Calculated properties

crystal; space group; case; method; result; lab value
Hf-Pd compound HfPd₈; I4/mmm; -; DFT (r2SCAN); "elastic tensor component C33 227.4 GPa; elastic tensor component C44 90.65 GPa; Poisson's ratio νH in the Hill approximation 0.352; polycrystalline longitudinal sound velocity 4.631 km/s; aggregate shear-wave velocity VS 2.211 km/s; θD from elastic constants 298.0 K"; -
Pd-Ni-In compound PdNiIn₄; P4/mmm; -; DFT (PBEsol); near-Fermi-level density of states (DOS, window half-width ≈ 0.2 eV) 0.444 states/eV per atom; -
strontium calcium fluoride (SrCaF₄); P4/mmm; -; DFT (PBEsol); theoretical bandgap 6.9 eV; -
beta-oxygen (O); -; at a pressure of 0.5 GPa; HSE06+D3; magnetization M 1.0 μB/atom; -
Co-Ni compound Co₄Ni; Immm; under biaxial strain of -1.6% in the (100) plane; DFT (PBEsol); mean atomic volume 10 A^3/atom; -
Pt-Ga compound PtGa; R-3m; -; RPA@r2SCAN; E_form -0.5 eV atom⁻¹; PtGa (P213): formation enthalpy -115 kJ/mol (give or take 0.024, by direct synthesis calorimetry)
zinc mercury telluride (Zn₂HgTe₃); P1; uniaxial strain ∥ [001]: -2.4%; DFT (PBEsol); mean atomic volume 27 A^3/atom; -
strontium tin oxide (Sr₂SnO₄); Cmce; -; PBEsol+D3(BJ); theoretical bandgap 2.8 eV; optical gap 4.6 eV (roughly, at an unstated temperature, by optical absorption)